Computed values

| Compound | Space group | Case | Functional | Remark | Static dielectric constant | experiment |
|---|---|---|---|---|---|---|
| alpha-PbF2 | Pnma | +1% biaxial strain in the (010) plane, other dimensions held | DFT-PBEsol | - | 38 | unstrained PbF2 (cubic, Fm-3m): static permittivity 29.3 |
| MgZnO2 | P-6m2 | +1.6% uniaxial strain along [0001] | DFT-PBEsol | - | 15 | - |
| antifluorite K2O | Fm-3m | -0.8% uniaxial strain along [111] | DFT-PBEsol | - | 9 | unstrained K2O (Fm-3m): static permittivity 16 (at 450 MHz) |
| ordered Hf0.75Zr0.25O2 | P-42m | - | DFT-PBEsol | doubtful | 61 | - |
| Cs2AgYCl6 | Fm-3m | (001) biaxial strain, ε = -1% | DFT-PBEsol | - | 11 | - |
| anatase (titanium(IV) oxide) | - | (001) biaxial strain, ε = +3% | DFT-PBEsol | doubtful | 174 | unstrained TiO2 (anatase, I41/amd): static permittivity 30 |
| InGa2YN4 | P-42m | - | DFT-PBEsol | - | 13 | - |
| O3-NaCoO2 | R-3m | at 10 GPa | DFT-PBE | doubtful | 10 | - |
| hexagonal gallium mononitride | - | (0001) biaxial strain, ε = +1.5% | DFT-PBE | - | 11 | unstrained GaN (wurtzite, P63mc): static permittivity 9 |
| LuCl3 (lutetium trichloride) | P63/m | lattice fixed to that of LaCl3 | DFT-PBEsol | - | 19 | - |
| ordered AlAs0.5Sb0.5 | Pmn21 | - | DFT-PBEsol | doubtful | 13 | - |
| Cu2GaAlO4 | P-3m1 | +1% uniaxial strain along [11-20] | DFT-PBEsol | - | 10 | - |
| CsCl-type RbI | Pm-3m | - | DFT-PBE | - | 10 | RbI (Fm-3m): static permittivity 4.55 (4.2 K) |
| BaSrTi2O6 (BST 50/50) | Cm | - | DFT-PBEsol | doubtful | 125 | Ba0.5Sr0.5TiO3 (alloy, Pm-3m): static permittivity 1077 (RLC bridge at 1 kHz) |
| wurtzite cadmium(II) selenide | - | - | PBE+D3(BJ) | doubtful | 11 | static permittivity 9.7 |
| NaAgO | I4/mmm | +2% [001] uniaxial strain, lateral dimensions fixed | DFT-PBE | - | 7 | - |
| K2CaC2O6 | R-3m | - | DFT-PBEsol | - | 7 | - |
| NaCO2 | P21/c | under uniaxial strain of -1% in the [010] direction | DFT-PBEsol | - | 6 | - |
| wurtzite magnesium selenide | P63mc | - | DFT-PBEsol | - | 7 | - |
| ordered Cd0.25Zn0.75S | P3m1 | +2.4% [0001] uniaxial strain, lateral dimensions fixed | DFT-PBE | - | 10 | - |
| ordered Sn0.25Si0.75C | P-43m | (111)-plane biaxial strain: +1%, cell clamped out of plane | DFT-PBEsol | - | 12 | - |
| GaAlPAs | Pmm2 | -2.4% [010] uniaxial strain, lateral dimensions fixed | DFT-PBEsol | doubtful | 12 | - |
| ScCuS2 | P3m1 | under uniaxial strain of -0.8% in the [0001] direction | DFT-PBEsol | - | 20 | - |
| Li2PdSe2 | Immm | - | DFT-PBE | doubtful | 22 | - |